We ran PBEsol on Sr₃O₂Se (I4/mmm, no. 139) and found that its volume is 22.0 Å³/atom.
We ran PBE on PtRhMo₆ (P4/mmm, no. 123) and found that its density of states within about 0.2 eV of the Fermi level is 0.963 states/eV per atom.
We ran PBE+D3(BJ) on ordered OsSe₁.₅Te₀.₅ (P3m1, no. 156) and found that its lattice constant a is 3.498 Å, its lattice constant c is 11.94 Å, its density is 9.777 g/cm³ and its mean distance to the nearest neighbour is 2.523 Å.
We ran PBEsol on B2 GaNi and found that its elastic constant C44 is 93.17 GPa and its Poisson's ratio (Hill average) is 0.374.
When NaLiPdH4 (I-4m2) is calculated with LDA, the mean electron effective mass is 0.39 m_e.
We ran PBE on Bi₃Nb₂Ta (Cm, no. 8) (remark: without LO-TO splitting) and found that its highest zone-center phonon frequency is 202 cm-1.
We ran PBE+D3 on In₂CaSi₂ (P4mm, no. 99) ((001) plane strained biaxially by +3%, remaining dimensions unchanged) (remark: doubtful) and found that its density of states within about 0.2 eV of the Fermi level is 0.218 states/eV per atom.
When MoHfC (P3m1, no. 156) is calculated with WC, the density of states within about 0.2 eV of the Fermi level is 0.657 states/eV per atom and the mean Fermi velocity is 2.122 10⁵ m/s.
When ordered GeS₀.₅Se₀.₅ (Pmn2₁, no. 31) is calculated with TASK, the mean electron effective mass is 0.28 m_e.
We ran PBE on ZrSi₄C₃Ge₂ (P3m1, no. 156) (remark: doubtful) and found that its density of states within about 0.2 eV of the Fermi level is 0.283 states/eV per atom.
When NiPt₅Ge₃Si (Amm2, no. 38) ([010]–[100] shear strain: +2.25%) is calculated with MACE-MPA-0 (machine-learned potential), the energy relative to the unstrained cell is 1.150 meV/atom and the shear stress is 1.047 GPa.
We ran rev-vdW-DF2 on SnWSe₄ (P6̄m2, no. 187) ((0001) plane strained biaxially by +2.4%, remaining dimensions unchanged) and found that its density of states within about 0.2 eV of the Fermi level is 0.291 states/eV per atom and its mean in-plane stress, positive in tension is 3.193 GPa.
We ran PBE on SnSi3O8 (Cmmm) (+1% biaxial strain in the (001) plane) and found that its lattice constant a is 6.155 Å, its lattice constant b is 6.353 Å, its lattice constant c is 5.673 Å, its density is 4.955 g/cm³, its mean distance to the nearest neighbour is 1.821 Å and its shortest distance from O to its first shell of neighbours is 1.774 Å.
When AlAg (P4/mmm, no. 123) (in the AgIn lattice) is calculated with PBEsol, the density of states within about 0.2 eV of the Fermi level is 0.397 states/eV per atom and the mean Fermi velocity is 10.29 10⁵ m/s.
When GaTlZnO₄ (R3m, no. 160) (at 3 GPa) is calculated with SCAN, the mean electron effective mass is 0.17 m_e.
We ran MACE-MPA-0 (machine-learned potential) on MnCr₂AuO₄ (C2/m, no. 12) and found that its bulk modulus is 125 GPa.
We ran PBE on Nb₂Se₅ (I4/mmm, no. 139) and found that its density of states within about 0.2 eV of the Fermi level is 0.546 states/eV per atom.
When Pb2SbVO6 (Amm2) is calculated with PBE, the lattice constant a is 7.657 Å, the lattice constant b is 6.237 Å, the lattice constant c is 8.124 Å, the density is 5.847 g/cm³ and the mean distance to the nearest neighbour is 1.938 Å.
When Zr₅C₃Si₂ (R3̄m, no. 166) (at 6 GPa) is calculated with LDA (remark: doubtful: the average over energy may be far from the value at the Fermi level itself, and can even change the other way), the density of states within about 0.2 eV of the Fermi level is 0.280 states/eV per atom.
We ran LDA on IrCdSr₃O₆ (R3̄c, no. 167) ((0001) biaxial strain, ε = +1.6%) and found that its volume is 13.7 Å³/atom.
When unstrained BaSe (Fm-3m) is measured, the band gap is 3.6 eV. When rock-salt BaSe ((001) biaxial strain, ε = +2.4%) is calculated with PBEsol, the computed band gap is 1.77 eV.
When FeCr₂Nb₃B (Fd3̄m, no. 227) is calculated with PBE, the net magnetic moment is 0.18 μB/atom.
When ordered W₀.₅Mo₀.₅Te₂ (Cm, no. 8) ((100) biaxial strain, ε = +2%) is calculated with rev-vdW-DF2, the energy relative to the unstrained cell is 8.573 meV/atom and the mean in-plane stress, positive in tension is 2.720 GPa.
In the lab, Ga0.5In0.5As (alloy, F-43m) shows a band gap of 0.72 eV (polycrystal, 300 K, direct, n = 5e16 to 2.5e18 cm-3, photoconductivity). We ran PBE0 on GaInAs2 (P3m1) (on the lattice of GaInP2) and found that its computed smallest direct gap is 1.802 eV.